Relaxed structures from a DFT study of Li on Zr's site in ZrSiO4 (I41/amd)

They can include metastable forms and reference structures, such as a clean host or a free molecule. Learned potentials proposed many of the starting structures, and made any amorphous part.

A periodic cell (LiO64Si16Zr15, charge -2, net moment 1 μB), relaxed in DD-RSH-CAM with forces of up to 0.11 eV/Å left:
96
Lattice="6.6226 -6.6226 5.988 6.6226 6.6226 5.988 -6.6226 -6.6226 5.988" pbc="T T T"
O -1.228 -1.656 2.693
O 1.218 -1.656 2.69
Si -0.003 -1.656 3.747
Zr 3.315 1.646 3.751
O 3.306 -2.862 4.153
O 3.306 -0.45 4.153
O -0.021 -2.868 4.816
O -0.021 -0.443 4.816
Zr -0.003 -4.976 5.239
Si 3.289 -1.656 5.247
O -4.504 -4.965 5.648
O -2.098 -4.962 5.674
O 2.098 -4.961 5.667
O 4.501 -4.967 5.652
O 2.098 1.649 5.667
O 4.501 1.655 5.652
O 2.031 -1.656 6.265
O 4.426 -1.656 6.353
Si -3.315 -4.954 6.736
Si 3.309 -4.965 6.738
Si 3.309 1.653 6.738
Zr 6.638 4.967 6.729
Zr 0.023 -1.656 6.762
Li 6.329 -1.664 6.805
O 6.626 -3.832 7.12
O 6.627 0.521 7.12
O 0.001 -6.168 7.166
O 6.622 -6.24 7.212
O -0.005 -3.757 7.15
O 6.622 2.929 7.213
O -3.315 -6.157 7.816
O 3.315 -6.18 7.804
O 3.305 -3.769 7.821
O -3.348 -3.722 7.785
O 3.305 0.456 7.821
O 3.315 2.868 7.804
Zr -3.3 -8.279 8.236
Zr 3.307 -8.279 8.204
Si -0.004 -4.956 8.241
Si 6.623 -4.976 8.224
Zr 3.413 -1.656 8.204
Si 6.623 1.664 8.224
O -1.21 -8.279 8.614
O 1.224 -8.279 8.617
O -1.196 -1.656 8.678
O 1.226 -1.656 8.654
O 5.354 -1.657 8.809
O 7.965 -1.656 8.838
O 5.414 -4.962 9.321
O 7.831 -4.968 9.322
O -1.24 -4.926 9.276
O 1.225 -4.933 9.284
O 5.414 1.651 9.321
O 7.831 1.657 9.322
Si 0.004 -8.279 9.719
Zr 3.301 -4.932 9.726
Si 0.027 -1.656 9.748
Si 6.647 -1.656 9.735
Zr 3.301 1.621 9.726
Zr 9.937 1.664 9.739
O 3.33 -9.501 10.153
O 3.33 -7.056 10.153
O 3.295 -2.877 10.179
O 9.993 -2.875 10.185
O 3.295 -0.434 10.179
O 9.993 -0.437 10.185
O 0.003 -9.581 10.623
O 0.004 -6.975 10.622
O 0.018 -2.87 10.821
O 6.635 -2.866 10.842
O 0.018 -0.442 10.821
O 6.635 -0.446 10.842
Si 3.419 -8.279 11.171
Zr 6.62 -4.959 11.227
Si 3.314 -1.656 11.229
Si 9.96 -1.656 11.242
Zr -0.004 -11.494 11.268
Zr -0.004 -5.064 11.268
O 2.119 -4.97 11.636
O 4.525 -4.973 11.662
O 2.077 -8.279 12.216
O 4.525 -8.279 12.313
O 2.123 -1.656 12.325
O 4.522 -1.656 12.301
O 8.741 -1.656 12.295
O 11.149 -1.656 12.328
Si 3.308 -4.98 12.724
Zr 6.624 -1.656 12.724
O 6.618 -6.178 13.139
O 6.623 -3.767 13.154
O 3.275 -6.212 13.773
O 3.308 -3.777 13.804
Si 6.619 -4.978 14.229
Zr 3.287 -8.278 14.314
O 5.383 -5.008 15.264
O 7.848 -5.001 15.272

A periodic cell (LiO64Si16Zr15, atomic moments summing to 0.9 μB), relaxed in r2SCAN:
96
Lattice="6.6226 -6.6226 5.988 6.6226 6.6226 5.988 -6.6226 -6.6226 5.988" pbc="T T T"
O -1.229 -1.809 2.616
O 1.231 -1.81 2.616
Si 0.001 -1.736 3.655
Zr 3.33 1.681 3.755
O 3.259 -0.433 4.146
O 0.002 -0.147 4.105
O 3.313 -2.872 4.182
O 0 -2.747 4.889
Zr 0.003 -4.972 5.258
Si 3.271 -1.636 5.256
O -2.112 -4.967 5.677
O 2.118 -4.966 5.677
O -4.584 -4.949 5.695
O 4.595 -4.938 5.703
O 2.067 1.653 5.687
O 4.51 1.659 5.673
O 6.648 -3.034 6.041
O 1.983 -1.573 6.253
O 4.446 -1.65 6.348
Si -3.336 -4.959 6.75
Si 3.301 1.652 6.75
Zr 6.622 4.851 6.709
Si 3.342 -4.956 6.751
Zr -0.001 -1.734 6.859
Li 6.531 -1.281 6.889
O 0.002 -6.209 7.183
O 6.626 -6.209 7.233
O 0.003 -3.796 7.186
O 6.624 0.494 7.189
O 6.624 2.876 7.18
O -3.359 -6.191 7.807
O 3.362 -6.189 7.807
O -3.254 -3.746 7.815
O 3.255 -3.743 7.817
O 3.309 0.453 7.838
O 3.281 2.877 7.819
Zr -3.312 -8.282 8.24
Zr 3.313 -8.281 8.236
Zr 3.402 -1.652 8.217
Si 0.002 -5.006 8.274
Si 6.624 1.66 8.262
O -1.22 -8.303 8.687
O 1.222 -8.3 8.689
Si 6.625 -5.655 8.734
O -1.229 -1.71 8.686
O 1.226 -1.71 8.688
O 5.334 -1.66 8.792
O 7.911 -1.667 8.8
O -1.227 -5.012 9.318
O 1.229 -5.013 9.32
O 5.375 -4.804 9.269
O 7.873 -4.804 9.271
O 5.414 1.715 9.353
O 7.834 1.715 9.353
Si 0 -8.17 9.725
Zr 3.295 -4.942 9.741
Si -0.003 -1.771 9.737
Si 6.621 -1.626 9.724
Zr 3.325 1.657 9.735
Zr 9.924 1.657 9.738
O 3.365 -7.057 10.132
O 3.312 -9.496 10.167
O 3.302 -2.881 10.19
O 9.947 -2.882 10.19
O 3.29 -0.406 10.193
O 9.958 -0.403 10.195
O -0.003 -9.66 10.664
O -0.006 -7.061 10.815
O -0.001 -2.963 10.822
O 0 -0.544 10.82
O 6.62 -0.402 10.829
O 6.618 -2.813 10.879
Zr 0.003 -11.808 11.175
Si 3.352 -8.261 11.242
Si 3.316 -1.646 11.232
Si 9.93 -1.645 11.231
Zr 0.001 -5.071 11.314
Zr 6.624 -4.798 11.295
O 2.114 -4.962 11.66
O 4.556 -4.97 11.675
O 4.641 -8.194 12.238
O 2.177 -8.28 12.333
O 2.09 -1.654 12.299
O 11.156 -1.653 12.299
O 4.532 -1.645 12.321
O 8.712 -1.646 12.319
Si 3.322 -4.971 12.738
Zr 6.624 -1.633 12.733
O 6.624 -6.211 13.056
O 6.624 -3.757 13.209
O 3.312 -6.171 13.825
O 3.343 -3.747 13.808
Zr 3.21 -8.276 14.203
Si 6.624 -5.047 14.201
O 5.415 -5.081 15.287
O 7.833 -5.08 15.287
